Calculated properties

Task: estimate the PBEsol+D3 result for Zn₆AgBa [P4/mmm, #123].
Answer: density of states within about 0.2 eV of the Fermi level 0.499 states/eV per atom

Q: What does HSE06+D3(BJ) give for W₃VSe₆Te₂ [P6̄m2, #187]?
A: The net magnetic moment is 0.1 μB per atom.

Task: estimate the r2SCAN result for niccolite (nickel arsenide) (+1.5% (0001) biaxial strain).
Answer: volume 14 Å³ per atom
Experimentally, unstrained NiAs (P63/mmc) has a volume of 14.07 Å³/atom (diffraction).

Task: estimate the r2SCAN result for FePt2Ni [P4/mmm] (+2.25% shear strain between [110] and [001]).
Answer: mean distance to the nearest neighbour 2.630 Å, shortest distance from Ni to its first shell of neighbours 2.630 Å and longest distance from Ni to its first shell of neighbours 2.726 Å